DFT results

Within rSCAN, Nowotny–Juza LiZnP is found to have a calculated E_gap of 1.6 eV. In experiments on it, the band gap is 2.04 eV (direct).
Within HSE06, YIn2GaN4 in P3m1 (with the lattice vectors of ScIn2GaN4) is found to have a calculated E_gap of 1.9 eV.
Within HSE06, CdCN2 in R-3m (uniaxial strain ∥ [11-20]: -1.5%) is found to have a calculated E_gap of 3.6 eV.
RbK4CuO2Te in P4/mmm was studied in DD-r²SCANH, where its calculated E_gap equals 3.9 eV.
Within DD-r²SCANH, NaAuO2 in Cmcm is found to have a calculated E_gap of 3.6 eV.
Ge5Pb3C6 in Cm was studied in r²SCAN+rVV10, where its calculated E_gap equals 0.0 eV.
Within r2SCAN, Ti2NbCuAl4 in Pmmm is found to have a calculated E_gap of 0.0 eV.
Within r²SCAN-L, SnSi3 in C2/m is found to have a calculated E_gap of 0.3 eV.
Within HSE12, orthorhombic RuB2 (biaxially strained by +0.5% in the (010) plane) is found to have a calculated E_gap of 0.0 eV. When unstrained RuB2 (orthorhombic layered, puckered boron honeycomb, Pmmn) is measured, the band gap is 0 eV (metallic, no gap).
ordered Al0.75Ga0.25O in P1 (uniaxial strain ∥ [001]: +2.4%) was studied in GW (G0W0@HSE06), where its calculated E_gap equals 4.4 eV.
Within optPBE-vdW, PtSnSe4 in C2/m is found to have a calculated E_gap of 0.3 eV.
CdGa2HfO6 in P-3m1 was studied in HSE06+D3(BJ), where its calculated E_gap equals 2.7 eV.
Within SCAN, full-Heusler VFe2Ga is found to have a calculated E_gap of 0.2 eV.
La2GeMoO8 in I-4 (+2.4% biaxial strain in (001), no Poisson relaxation) was studied in r²SCAN+SOC, where its calculated E_gap equals 2.8 eV.
Ag2ZnZrTe4 in I-4 was studied in HSE06, where its calculated E_gap equals 1.5 eV.
Within LDA, rutile VO2 (uniaxial strain ∥ [110]: -1%) is found to have a calculated E_gap of 0.0 eV. As measured, unstrained VO2 (monoclinic M1, P21/c) has a band gap of 0.6 eV.